First-principles data

* Ba2LiNaB12Se2 (No. 20): r2SCAN mean surface energy of the equilibrium shape 0.74 J/m², share of the equilibrium shape on its main form of face 63 %, flatness of the equilibrium shape 3.86, elongation of the equilibrium shape 1, sphericity of the equilibrium shape 0.69, formation energy of a 5 nm particle -0.535 eV per atom
* TlRh2O4 (R-3m), no spin: r2SCAN density 7.51 g/cm³, cohesive energy 4.36 eV/atom, states at Fermi level 0.389 per eV per atom
* W2Ta (No. 164), (21-30)-oriented surface: r2SCAN work function 4.58 eV
* Al3GaO6 (No. 8), Cl interstitial (Cl_i): the study of a defect (r2SCAN, against HSE06's band edges) defect's formation energy in mid-gap, under the growth that favours it 6.98 eV, mid-gap cost of interstitial Cl from its element 5.78 eV
* strontium ferrate(IV) (SrFeO3) (No. 221): HSE06 largest atomic moment 3.83 μB, magnetisation 0.83 T, lead of parallel spins over the best other order 8 meV per magnetic atom [measured: SrFeO3 (perovskite, Pm-3m): ordered moment = 2.7 μB (for Fe, 77 K, helical spin structure)]
* HgI2-type zinc chloride: r2SCAN formation energy -1.38 eV/atom [measured: ZnCl2 (Pna21): formation enthalpy = -415.1 kJ/mol (at 298 K)]
* Zr4Ba4O11 (No. 123): r2SCAN density 6.09 g/cm³, energy above competing phases 34 meV/atom, cohesive energy 6.71 eV/atom, states at Fermi level 0.13 per eV per atom
* Ni4GeTe7 (No. 156): r2SCAN volume 23.3 Å³/atom